DFT results

Q: What does HSE06+D3(BJ) give for AgAuS2 (space group C2/m) (+2% uniaxial strain along [100])?
A: The cell volume per atom is 19.9 Å³ per atom.

Q: What does GGA-PBEsol give for ZrNb2Mn (space group Immm)?
A: The cell volume per atom is 16.6 Å³ per atom.

Experiment gives unstrained AlAs (F-43m) a volume of 22.67 Å³/atom (diffraction).
Task: estimate the GGA-PBEsol result for B8 AlAs (+1% uniaxial strain along [0001]).
Answer: cell volume per atom 18.1 Å³ per atom

Q: What does SevenNet-l3i5 (machine-learned potential) give for La2BiO2 (space group I4/mmm)?
A: The cell volume per atom is 23.9 Å³ per atom.

Task: estimate the HSE06+D3(BJ) result for SbPO2F6 (space group P-1).
Answer: cell volume per atom 14.5 Å³ per atom

Task: estimate the HSE result for ZrTiV2O8 (space group P1).
Answer: cell volume per atom 10.5 Å³ per atom

Q: What does r²SCAN give for TaMo4 (space group R-3m)?
A: The cell volume per atom is 16.0 Å³ per atom.

Task: estimate the rSCAN result for LiNa2BN2 (space group I4/mmm).
Answer: cell volume per atom 13.3 Å³ per atom

Task: estimate the PBEsol0 result for Ga5N3As2 (space group R3m) (+2% biaxial strain in the (10-10) plane).
Answer: cell volume per atom 15.5 Å³ per atom

Q: What does HSE give for TiMoCu (space group P4/nmm)?
A: The cell volume per atom is 14.5 Å³ per atom.

Q: What does r²SCAN give for YMoN3 (space group Ama2) (-0.75% biaxial strain in the (010) plane)?
A: The cell volume per atom is 14.5 Å³ per atom.

Q: What does DFT-LDA give for ZrSi5N8 (space group R-3m)?
A: The cell volume per atom is 9.1 Å³ per atom.

Q: What does HSE give for Na2HgGeSe4 (space group I-42m)?
A: The cell volume per atom is 24.9 Å³ per atom.

Task: estimate the SCAN result for Cd3Zn2S5 (space group R3m).
Answer: cell volume per atom 22.8 Å³ per atom

Measurements on AuBe (P213) find a volume of 12.71 Å³/atom (diffraction).
Task: estimate the r²SCAN result for AuBe (space group P213).
Answer: cell volume per atom 12.9 Å³ per atom

Task: estimate the LAK result for Ba2HfOS3 (space group Immm).
Answer: cell volume per atom 24.8 Å³ per atom